First-principles data

VTiSSe₃ (#156)
functional: DFT (LDA)
DOS within ~0.2 eV of E_F: 0.444 states/eV per atom
spin polarization near E_F: 16.69 %
largest atomic spin magnetic moment: 0.924 μ_B

CaMg₂Bi₂ (#164), biaxial ε_∥ = +1%, (0001) plane
functional: DFT (r2SCAN)
harmonic mean of the directional hole effective masses: 0.148 m₀
average in-plane normal stress (+ tensile, − compressive): 0.875 GPa
strain energy per atom: 1.645 meV/atom
expt.: unstrained CaMg2Bi2 (P-3m1): hole mass = 0.46 m_e (single crystal, density-of-states mass from room-temperature Seebeck and Hall data)

WSeTe, sheet
functional: Stillinger-Weber (force field)
lowest zone-centre optic mode frequency (negative when imaginary): 130.8 cm-1

BiSbSe3, sheet, +4% biaxial strain in its plane
functional: PBE+D3(BJ)
remark: without LO-TO splitting
highest phonon wavenumber at q = 0 (without LO–TO splitting): 180 cm-1

Mn₆FePd (#200)
functional: PET-OMat-S (machine-learned potential)
remark: not the ground state
isotropic shear modulus μ (Hill approximation): 62.15 GPa
isotropic Young's modulus in the Voigt–Reuss–Hill (VRH) scheme: 162.3 GPa
elastic constant C11: 285.1 GPa
elastic constant C12: 66.63 GPa
elastic constant C44: 41.81 GPa
Poisson's ratio ν_H in the Hill approximation: 0.306

Pb₃Ge₂Sn (#156)
functional: MACE-MPA-0 (machine-learned potential)
remark: doubtful: it relaxed to a cell whose proportions differ from the given one's by over 8%
bulk modulus B: 29 GPa

half-Heusler HfPtGe
functional: GW (G₀W₀@PBE)
calculated band-gap energy: 1.5 eV

molybdenum disulfide, sheet
functional: revPBE
E_vac − E_VBM: 5.7 eV

HfZrN (#6)
functional: DFT-PBEsol
mean atomic volume: 15 A^3/atom

ordered Hf₀.₂₅Ti₀.₂₅Zr₀.₅S₂ (#21), biaxial ε_∥ = +3%, (100) plane
functional: GFN1-xTB (tight binding)
remark: doubtful
effective mass of electrons: 4.57 m₀

titanium(III) oxyfluoride (#166), biaxial ε_∥ = -0.5%, (0001) plane
functional: DFT-PBEsol
DOS within ~0.2 eV of E_F: 0.723 states/eV per atom
spin polarization near E_F: 95.86 %
largest atomic spin magnetic moment: 0.905 μ_B
strain energy per atom: 0.415 meV/atom
average in-plane normal stress (+ tensile, − compressive): -1.112 GPa

lead metaantimonate (#166)
functional: WC
remark: doubtful: it includes the strain energy of another functional's geometry
E_form: -1.4 eV/atom

Fe₂Co₃PtNi₂ (#47)
functional: EAM (force field)
mean atomic volume: 11 A^3/atom

YHfN₂ (#123)
functional: PET-OMat-S (machine-learned potential)
bulk modulus B: 203 GPa

RbScNb₂O₆ (#121)
functional: DFT-PBEsol
E_form: -2.6 eV/atom

Sn3GeO8 (C2/m)
functional: DFT-PBE
effective mass of electrons: 0.16 m₀

tantalum ditelluride, sheet
functional: DFT (LDA)
unit-cell parameter a: 3.598 Å
mean distance to the closest neighbouring atom: 2.758 Å
vertical height h between the lowest and highest atoms: 3.629 Å
minimum distance from Ta to its nearest neighbors: 2.758 Å
longest Ta bond length in the first coordination shell: 2.758 Å

SrAu₅ (#191), [0001] axis strained uniaxially by +1.5%
functional: DFT (LDA)
lowest zone-centre optic mode frequency (negative when imaginary): 42.42 cm-1

lutetium niobate (#65)
functional: DFT-PBEsol
remark: doubtful
harmonic mean of the directional hole effective masses: 2.365 m₀

FePC (#166)
functional: PET-OMat-S (machine-learned potential)
remark: doubtful: it includes the strain energy of another functional's geometry
E_form: 0.4 eV/atom

Sn₃C₃Si₂ (#156)
functional: DFT-PBEsol
DOS within ~0.2 eV of E_F: 0.285 states/eV per atom

CdZn3O4 (Amm2)
functional: DFT (r2SCAN)
ρ: 5.721 g/cc
mean distance to the closest neighbouring atom: 1.986 Å
unit-cell parameter a: 3.316 Å
cell length b: 7.860 Å
c-axis lattice parameter: 8.296 Å
average Cd-site bond length (4 nearest neighbors): 2.176 Å

BiScO3 (R3c)
functional: DFT-PBEsol
E_form: -2.5 eV/atom

nickel oxide (#225), biaxial ε_∥ = +0.8%, (110) plane
functional: rigid-ion Morse (force field)
remark: not the ground state
mean atomic volume: 9 A^3/atom
expt.: unstrained NiO (Fm-3m): volume = 9.11 Å³/atom (diffraction)

CdSiN₂ (#156), pressurized to 10 GPa
functional: DFT-PBE
mean atomic volume: 12 A^3/atom

Ca2In2O5 (Ima2)
functional: MACE-MPA-0+D3(BJ) (machine-learned potential)
lowest zone-centre optic mode frequency (negative when imaginary): 41.60 cm-1

In2AlP2As (P3m1)
functional: DFT-PBEsol
calculated band-gap energy: 0.6 eV

ZnSnSe₂ (#6)
functional: DFT-PBEsol
isotropic shear modulus μ (Hill approximation): 12.16 GPa
isotropic Young's modulus in the Voigt–Reuss–Hill (VRH) scheme: 32.70 GPa

K2NiF4-type Rb₂MgF₄ (#139)
functional: DFT-PBEsol
calculated minimum vertical band gap: 6.562 eV

TiMo₂SnS₈ (#12)
functional: PET-OMat-S (machine-learned potential)
isotropic shear modulus μ (Hill approximation): 25.23 GPa
isotropic Young's modulus in the Voigt–Reuss–Hill (VRH) scheme: 62.27 GPa
Poisson's ratio ν_H in the Hill approximation: 0.234
v_L (polycrystal): 4.241 km s⁻¹
speed of sound (shear waves, polycrystal): 2.500 km s⁻¹
θ_D from elastic constants: 298.6 K

Y₂GaIn₂As (#38), pressurized to 1.5 GPa
functional: DFT-PBE
DOS within ~0.2 eV of E_F: 0.353 states/eV per atom

Pb2ZrTiO6 (Amm2), -1% uniaxial strain along [100]
functional: DFT-PBEsol
remark: doubtful
effective mass of electrons: 0.47 m₀